Computed values

Mg2Sc6O (Fm-3m, #225), (001) in-plane biaxial strain of -3.6%
functional: PBEsol
N(E) within ~0.2 eV of E_F: 1.175 states/eV per atom
energy relative to the unstrained structure: 20.94 meV per atom
average in-plane stress (tensile positive): -4.601 GPa

Mn2Ir2Co2GaSi (P-4m2)
functional: LDA
heat of formation: -0.3 eV/atom

TiMoIr4Ag2 (P-4m2, #115)
functional: r2SCAN+rVV10
N(E) within ~0.2 eV of E_F: 0.608 states/eV per atom

inverse perovskite Sc3InN, pressure: 1.5 GPa
functional: r2SCAN-L
atomic volume: 17 Å3/atom
observed: Sc3InN (Pm-3m) at ambient pressure: volume = 17.60 Å³/atom (diffraction)

Zr3Co3Zn2Hg (Ama2, #40), ordering with Pm symmetry, 67% of pairs unlike
functional: r²SCAN
calculated E_g: 0.0 eV

TiNbRh6In4 (Cmmm)
functional: r²SCAN
atomic volume: 16 Å3/atom

LaCu3Al2 (P6/mmm, #191), in the LaAg3Al2 lattice
functional: HSE06
calculated E_g: 0.0 eV

ordered SnHg0.5Zn0.5S2 (R3m, #160)
functional: HSE06
calculated lowest direct bandgap: 1.452 eV

CoRh3Cu4Al8 (Imm2, #44)
functional: HSE06
calculated E_g: 0.0 eV

Mg3Hg4Se2Te5 (R3m), on the lattice of Cd3Hg4Se2Te5
functional: r²SCAN
avg. NN distance r_NN: 2.766 Å
Mg-site bond length averaged over the 4 nearest neighbours: 2.748 Å

LuS2 (C2/m, #12)
functional: r2SCAN+D3(BJ)
atomic volume: 21 Å3/atom

copper zinc germanium sulfide (Ama2, #40)
functional: r²SCAN
calculated E_g: 0.7 eV
observed: Cu2ZnGeS4 (wurtz-stannite, Pmn21): band gap = 2.02 eV (300 K, indirect, average or recommended value)